| crystal | symmetry | case | expt. | functional | remark | result |
|---|---|---|---|---|---|---|
| rhombohedral cadmium sulfide | R3m | - | CdS (P63mc): band gap = 2.58 eV (at 1.3 K) | DD-RSH-CAM | - | calculated minimum direct band gap 2.700 eV |
| tetragonal Mg₄La | I4/m | - | - | PET-MAD-S 1.6 (machine-learned potential) | without LO-TO splitting | top zone-centre optical mode 302 cm^-1 |
| β-magnesium silver antimonide | P4/nmm | +2.25% equibiaxial strain in (100), other strain components zero | - | r2SCAN | without LO-TO splitting | top zone-centre optical mode 182 cm^-1 |
| trigonal Mg₂Zn₂S₃Te | P3m1 | - | - | PET-MAD-S 1.6 (machine-learned potential) | - | bulk modulus 56 GPa |
| WTi2Si6 | C222 | on the lattice of WMo2Si6 | - | r2SCAN | - | mean distance to the closest neighbouring atom 2.546 Å; mean bond length between the Ti site and its 10 nearest neighbours 2.617 Å |
| NaAgCdGeSe4 | I-4 | +1% uniaxial strain along [100] | - | PBEsol | without LO-TO splitting | top zone-centre optical mode 270 cm^-1 |
| orthorhombic Cs₂V₂Br₅Cl | Amm2 | - | - | PBEsol+SOC | not the ground state | maximum local spin moment 2.612 Bohr magnetons; highest atom-resolved orbital moment mL in absolute value 0.009 Bohr magnetons |
| MoSi2-type FeAl₂ | - | - | - | r2SCAN | - | C33 239.3 GPa; C44 191.3 GPa; isotropic Poisson ratio (VRH) 0.183; longitudinal sound speed in the polycrystalline material 8.361 km/s; isotropic aggregate VS 5.209 km/s; ΘD (elastic) 738.0 K |
| trigonal Ba₃P₂O₂S₆ | P3̄m1 | - | - | PBEsol | - | bulk modulus 36 GPa |
| tetragonal Ti₂Mo₂Ru | I4/mmm | - | - | PBEsol | - | ρ(300 K) 6 uOhm cm |
| PtSnSe | Pca21 | - | - | PBEsol | - | enthalpy of formation -0.6 eV per atom |
| cubic In₃NbS₄ | I4̄3m | - | - | r2SCAN | - | cell volume per atom 28 Å^3/atom |
| tetragonal SnGe₃C₆ | I4̄m2 | - | - | r2SCAN | - | mean density of states in a window of roughly ±0.2 eV centred on EF 0.059 states/eV per atom |
| orthorhombic KLaSn₂O₆ | Imm2 | - | - | MACE-MPA-0 (machine-learned potential) | - | enthalpy of formation -2.2 eV per atom |
| tetragonal Mg₂Zn₃Te₅ | I4/mmm | - | - | PBEsol | - | cell volume per atom 24 Å^3/atom |
| rhombohedral WMo₆ | R3̄m | - | - | PBEsol | - | softest optical mode frequency at q = 0 (negative if unstable) 153.8 cm^-1; phonon-induced electrical resistivity parallel to the basal plane at 300 K 5.846 uOhm cm; phonon-limited electrical resistivity ρc at 300 K 5.923 uOhm cm; λep 0.401; electron mean free path at 300 K 12.54 nm |
| tetragonal SrCa₂Au₃ | P4/mmm | - | - | r²SCAN+SOC | - | cell volume per atom 25 Å^3/atom |
| hexagonal Mg₂LaZn₃ | P6/mmm | - | - | r2SCAN | - | ρ(300 K) 38 uOhm cm |
| rhombohedral Cu₂In | R3m | - | Cu2In (η, P63/mmc): formation enthalpy = -24 kJ/mol | BEEF-vdW | - | enthalpy of formation 0.2 eV per atom |
| rhombohedral La₂AsBi | R3̄m | - | - | HISS+SOC | without LO-TO splitting | top zone-centre optical mode 148 cm^-1 |
| orthorhombic HfIr₂ | Cmmm | - | - | HSE06 | - | mean density of states in a window of roughly ±0.2 eV centred on EF 0.442 states/eV per atom |
| trigonal MgLaCuP₂ | P3m1 | - | - | LDA | - | electron band mass 0.47 mₑ |
| AuNi2Zn | I-4m2 | - | - | HSEsol | - | calculated Eg 0.0 eV |
| metacinnabar (mercury sulfide) | - | - | volume = 25.05 Å³/atom (diffraction) | PET-OMAD-S (machine-learned potential) | - | cell volume per atom 25 Å^3/atom |
| monoclinic ScGe₂SbTe₅ | Cm | - | - | MS2 | doubtful: it includes the strain energy of another functional's geometry | enthalpy of formation -0.4 eV per atom |
| CaSiSeO6 | P312 | - | - | SevenNet-0 (machine-learned potential) | - | bulk modulus 123 GPa |
| cubic ZnV₂O₄ | Fd3̄m | - | ordered moment = 0.8 μB (for V) | TASK | not the ground state | mean density of states in a window of roughly ±0.4 eV centred on EF 0.544 states/eV per atom; degree of spin polarisation around EF 100 %; maximum local spin moment 1.979 Bohr magnetons |
| tetragonal Mg₃ZnTe₄ | I4̄2m | - | - | WC | doubtful: it includes the strain energy of another functional's geometry | enthalpy of formation -0.7 eV per atom |
| BaRhAu2 | R-3m | - | - | PBEsol | without LO-TO splitting | top zone-centre optical mode 190 cm^-1 |
| monoclinic FePtNi₄ | P2/m | - | - | HSE06 | - | calculated Eg 0.0 eV |
| tetragonal Al₃PAs₂ | I4̄m2 | - | - | TPSS | - | directional harmonic mean hole mass ⟨1/mh*⟩⁻¹ 0.288 mₑ |
| rhombohedral KSbSe₂ | R3̄m | - | - | PET-OMat-S+D3(BJ) (machine-learned potential) | - | C44 26.71 GPa; isotropic Poisson ratio (VRH) 0.259; longitudinal sound speed in the polycrystalline material 3.817 km/s; isotropic aggregate VS 2.177 km/s; ΘD (elastic) 235.6 K |